First-principles data

| Crystal | Space group | Case | Theory | Result | measured |
|---|---|---|---|---|---|
| Bi2O2Se | I4/mmm | - | DFT-r2SCAN | m*_DOS,e 0.21 m0; valence-band DOS effective mass 4.25 m0; averaged hole mass from the r2SCAN meta-GGA 0.73 m0; minimum energy separation to the next conduction band for states near the CBM 3.69 eV; lightest principal electron mass 0.15 m0; maximum directional electron effective mass 0.40 m0 | hole mass = 0.3 m_e (single crystal, transverse, ARPES), electron mass = 0.13 m_e (in the basal plane, Shubnikov-de Haas oscillations) |
| BiTi2O6 | P-31m | - | DFT-r2SCAN | average volume per atom 11.9 Å3/atom | - |
| Ca4Al6O13 | I-43m | - | r²SCAN+U, scaled to measurement | photoluminescence (PL) emission energy of divalent manganese from r2SCAN with a Hubbard U correction 2.58 eV | - |
| La3Co2Al3 | Cmcm | - | DFT-r2SCAN | density 5.81 g/cm3; E_hull (compound itself excluded from the hull) 118 meV atom⁻¹; cohesive energy Ec 4.28 eV/atom; DOS at EF 0.55 per eV per atom | - |
| tetragonal Ni₄Ir | #87 | - | DFT-r2SCAN | formation enthalpy 0.01 eV/atom | - |
| rhombohedral PbSnTe₂ | #166 | - | the study of doping limits (r²SCAN+rVV10, against HSE06's band edges) | n-type doping limit (E_CBM − EF) 0.36 eV; Fermi-level limit for hole doping, measured upward from the top of the valence band -0.48 eV | - |
| monoclinic ordered CuInSe₁.₅S₀.₅ | #5 | - | HSE06+D3 | calculated band gap Eg 1.06 eV | CuInSe1.5S0.5 (alloy, I-42d): band gap = 1.0 eV (film, spray pyrolysis) |
| orthorhombic Sc₂S₃ | #70 | Zn at the Sc position | the study of a defect (r²SCAN, along one configuration coordinate) | full width at half height of the defect luminescence band at room temperature 0.42 eV; HR factor of the defect 18.7 | - |
| orthorhombic MgSiN₂ | #33 | (100) surface plane | HSE06, as a correction to r²SCAN | depth of the HSE06 conduction band minimum below the vacuum level 0.67 eV; HSE06 E_vac − E_VBM at the most stable surface 6.20 eV | - |
| m-ZrO₂ | - | start: r²SCAN | GW (G₀W₀@r²SCAN) | calculated band gap Eg 5.57 eV | band gap = 5.5 eV |
| orthorhombic TlGeS₂ | #62 | neutral vacancy on the S sublattice, in the sulfur-rich limit | DFT-r2SCAN | formation energy 1.21 eV | - |
| orthorhombic LiSi₂N₃ | #36 | - | r²SCAN+rVV10 | self-trapped hole (STH) binding energy 0.34 eV; single-particle level of the hole polaron measured from the VBM 1.24 eV | - |